Formula, Symmetry, System, Functional, Remark, Volume [Å³/atom], observed
FeIn2Si, P63/mmc, -, PBEsol, -, 18, -
IrSF, "P3m1, trigonal", at 6 GPa, r²SCAN+D3(BJ), -, 14, -
FeB-type TiSi, -, -1% biaxial strain in the (001) plane, LAK, -, 15, -
Ca₄Cu₃AuGa₂, "Cm, monoclinic", -, BEEF-vdW, -, 22, -
Na4AgCl5, R-3m, -, PBEsol+D3, -, 21, -
CaOCl, "C2/m, monoclinic", -, rVV10, -, 20, -
Al₂B₄N₃P₃, "C222, orthorhombic", -, LDA, -, 10, -
ZrMo2O8, Pmn21, -1% uniaxial strain along [001], PET-MAD-S 1.6 (machine-learned potential), -, 18, unstrained ZrMo2O8 (Pmn21): volume 17.87 Å³/atom (diffraction)
AgCu₂AsSe₄, "I4̄2m, tetragonal", -, HSE06, -, 23, -
Sc₂O₃, "P6₃/mmc, hexagonal", -, MS-PBEl, -, 13, "Sc2O3 (Ia-3): volume 11.89 Å³/atom (296 K, diffraction)"
BaSrNb2O6, Fm-3m, at 7.5 GPa, HSE06, -, 13, -
Ta₄Nb₄Ni₃Pd, "I4mm, tetragonal", -, PBEsol, -, 16, -
InAl2NP2, Imm2, -1.5% biaxial strain in the (001) plane, LDA, -, 18, -
Ag₂HgBr₂I₂, "P1, triclinic", -, AM05, -, 35, -
BeZn4Se3Te2, Imm2, -, LDA, -, 23, -
NiZnSn2O6, R3, -, PBEsol, -, 11, -
Ag3In3Te5Se, Cm, -, r²SCAN, -, 26, -
Mo₂CrS₂Se₄, "P3m1, trigonal", -, LDA+U, not the ground state; doubtful, 19, -
ordered CaSi₀.₅Ge₀.₅O₃, "Fm3̄m, cubic", -, MACE-MPA-0 (machine-learned potential), -, 10, -
chalcopyrite CuAlSe₂, "I4̄2d, tetragonal", +0.75% uniaxial strain along [110], HSE06, -, 22, unstrained CuAlSe2 (I-42d): volume 21.54 Å³/atom (diffraction)
Li₂AgCl₃, "Immm, orthorhombic", -, PET-MAD-S 1.6 (machine-learned potential), -, 19, -
Al2BAs3, I-4m2, -0.75% biaxial strain in the (001) plane, r²SCAN, -, 20, -
Ti₂NbSi₂, "P4/mbm, tetragonal", -, PET-OMat-S (machine-learned potential), -, 16, -
In2Ga3AlSb6, P3m1, -, PET-MAD-S 1.6 (machine-learned potential), -, 31, -
WPd₂, "Immm, orthorhombic", -, SevenNet-0 (machine-learned potential), -, 15, -
zinc-blende GaN, F-43m, +1.2% biaxial strain in the (110) plane, PET-OMAD-S (machine-learned potential), -, 12, unstrained GaN (P63mc): volume 11.52 Å³/atom (diffraction)
CaTl2I4, C2/m, -, SevenNet-l3i5 (machine-learned potential), -, 43, -
FeCo₂Ga₃, "P4/mmm, tetragonal", -, PBEsol, -, 11, -
ε-Co₃N, -, +0.75% uniaxial strain along [0001], PBEsol, -, 9, -
Ga₂Al₄N₃As₃, "Pmm2, orthorhombic", -, r²SCAN, -, 16, -
Zr₄PtAg, "P4/mmm, tetragonal", -, MACE-MPA-0 (machine-learned potential), -, 21, -
ordered Ba₁.₅Sr₀.₅ZnS₃, "Cm, monoclinic", -, PET-OMat-S (machine-learned potential), -, 28, -